Calculated properties

We ran HSE06@PBE on rhombohedral SnCaN2 (R-3m, No. 166) and found that its computed smallest valence-to-conduction band gap at the same k-point is 1.968 eV. When BP (F-43m) is measured, the smallest direct gap is 4.25 eV (film, photo- and electroreflectance). We ran GFN1-xTB (tight binding) on cubic boron phosphide (+2.25% [110]/[001] shear strain) and found that its computed smallest valence-to-conduction band gap at the same k-point is 2.899 eV. Experimentally, CdSe (P63mc) has a band gap of 1.74 eV (300 K). When cadmoselite (cadmium selenide) is calculated with HSE06@PBE, the computed smallest valence-to-conduction band gap at the same k-point is 1.450 eV. In experiments on Li3Sb (Fm-3m), the smallest direct gap is 3.1 eV (film, optical). We ran r²SCAN on Li3Sb (Fm-3m) and found that its computed smallest valence-to-conduction band gap at the same k-point is 3.166 eV. In the lab, Al2GaN3 (alloy, P63mc) shows a band gap of 4.87 eV (film, optical transmittance and reflectance). We ran HSE06@PBE on tetragonal Al2GaN3 (I-4m2, No. 119) and found that its computed smallest valence-to-conduction band gap at the same k-point is 4.547 eV. Experimentally, Mg2Si (Fm-3m) has a smallest direct gap of 2.17 eV. We ran RPBE on Mg2Si (Fm-3m) and found that its computed smallest valence-to-conduction band gap at the same k-point is 1.840 eV. We ran WC on half-Heusler titanium nickel tin and found that its computed smallest valence-to-conduction band gap at the same k-point is 1.200 eV. When trigonal GaYN2 (P3m1, No. 156) (-1.5% (11-20) biaxial strain) is calculated with HSE06@PBE, the computed smallest valence-to-conduction band gap at the same k-point is 2.146 eV. In the lab, GaP (F-43m) shows a smallest direct gap of 2.76 eV (300 K). We ran WC on cubic gallium phosphide and found that its computed smallest valence-to-conduction band gap at the same k-point is 1.774 eV. When trigonal ZnMgSe2 (P3m1, No. 156) (+1% (0001) biaxial strain) is calculated with HSE06@PBE, the computed smallest valence-to-conduction band gap at the same k-point is 2.568 eV. When tetragonal Zn2STe (P-4m2, No. 115) is calculated with r²SCAN+rVV10, the computed smallest valence-to-conduction band gap at the same k-point is 1.388 eV. When tetragonal HgMgS2 (P-4m2, No. 115) (-1% (001) biaxial strain) is calculated with HSE06@PBE, the computed smallest valence-to-conduction band gap at the same k-point is 2.127 eV. When delafossite copper aluminum oxide (R-3m, No. 166) (-2% (0001) biaxial strain) is calculated with LDA, the computed smallest valence-to-conduction band gap at the same k-point is 2.490 eV. When AgGaSe2 (I-42d) is measured, the band gap is 1.83 eV. We ran PBEsol on chalcopyrite silver gallium selenide (I-42d, No. 122) and found that its computed smallest valence-to-conduction band gap at the same k-point is 0.234 eV. We ran HSE06 on half-Heusler NiScSb (+0.75% (001) biaxial strain) and found that its computed smallest valence-to-conduction band gap at the same k-point is 1.653 eV. We ran HSE06@PBE on tetragonal aluminum phosphate (AlPO4) (I-4, No. 82) (pressure: 4 GPa) and found that its computed smallest valence-to-conduction band gap at the same k-point is 8.191 eV. When rock-salt CaTe (Fm-3m) (-3% biaxial strain in the (111) plane) is calculated with GW (G0W0@PBE), the computed smallest valence-to-conduction band gap at the same k-point is 3.680 eV. Experimentally, K2PdBr4 (P4/mmm) has an optical gap of 1.82 eV (single crystal, 8 K, optical absorption). When tetragonal potassium tetrabromopalladate(II) (K2PdBr4) (P4/mmm, No. 123) is calculated with PBE0@PBE, the computed smallest valence-to-conduction band gap at the same k-point is 3.301 eV. When tetragonal AlBN2 (P-4m2, No. 115) (+2% (110) biaxial strain, out-of-plane dimension fixed) is calculated with PW91, the computed smallest valence-to-conduction band gap at the same k-point is 3.096 eV. When B1 magnesium sulfide (pressure: 5 GPa) is calculated with LDA, the computed smallest valence-to-conduction band gap at the same k-point is 4.060 eV. In experiments on ZnTe (P63mc), the band gap is 2.3 eV (nanostructure, micro-photoluminescence of single nanowires at room temperature). When hexagonal zinc telluride (P6_3mc, No. 186) (-3.6% (0001) biaxial strain, out-of-plane dimension fixed) is calculated with HSE06@PBE, the computed smallest valence-to-conduction band gap at the same k-point is 2.451 eV. Experiment gives unstrained GeO2 (rutile, P42/mnm) a band gap of 4.68 eV (10 K, optical absorption). We ran revPBE on rutile germanium dioxide (-2.4% (001) biaxial strain) and found that its computed smallest valence-to-conduction band gap at the same k-point is 1.929 eV. We ran HSE06@PBE on antifluorite Li2Se (Fm-3m) and found that its computed smallest valence-to-conduction band gap at the same k-point is 4.415 eV. Experiment gives GaN (F-43m) a band gap of 3.3 eV (zincblende, 0 K, direct). We ran LAK on cubic gallium nitride and found that its computed smallest valence-to-conduction band gap at the same k-point is 2.329 eV. Experimentally, BAs (F-43m) at ambient pressure has a smallest direct gap of 4.12 eV (298 K, ellipsometry). We ran revPBE on cubic boron arsenide (F-43m, No. 216) (pressure: 8 GPa) and found that its computed smallest valence-to-conduction band gap at the same k-point is 3.357 eV. In the lab, unstrained LiF (Fm-3m) shows a band gap of 13.6 eV (direct). When cubic lithium fluoride (LiF) (Fm-3m, No. 225) (+2% (111) biaxial strain) is calculated with GW (G0W0@LDA), the computed smallest valence-to-conduction band gap at the same k-point is 13.65 eV. When wurtzite germanium carbide is calculated with GW (G0W0@PBE), the computed smallest valence-to-conduction band gap at the same k-point is 3.837 eV. We ran HSE03 on T2-Al2MgC2 (uniaxial strain ∥ [11-20]: +2%, transverse dimensions constant) and found that its computed smallest valence-to-conduction band gap at the same k-point is 3.559 eV. When hexagonal GeSiC2 (P-6m2, No. 187) is calculated with PBE+D3, the computed smallest valence-to-conduction band gap at the same k-point is 1.670 eV. We ran HSE03 on rhombohedral ZnCdS2 (R3m, No. 160) and found that its computed smallest valence-to-conduction band gap at the same k-point is 2.304 eV. In the lab, unstrained CaSe (Fm-3m) shows a smallest direct gap of 4.9 eV. We ran GW (G0W0@PBEsol) on rock-salt calcium selenide (+2% (001) biaxial strain) and found that its computed smallest valence-to-conduction band gap at the same k-point is 4.511 eV. When tetragonal Sn2GeSi (P-4m2, No. 115) (uniaxial strain ∥ [001]: +1%) is calculated with LDA (remark: doubtful: the gap is so narrow that the bands may be crossed or inverted), the computed smallest valence-to-conduction band gap at the same k-point is 0.279 eV.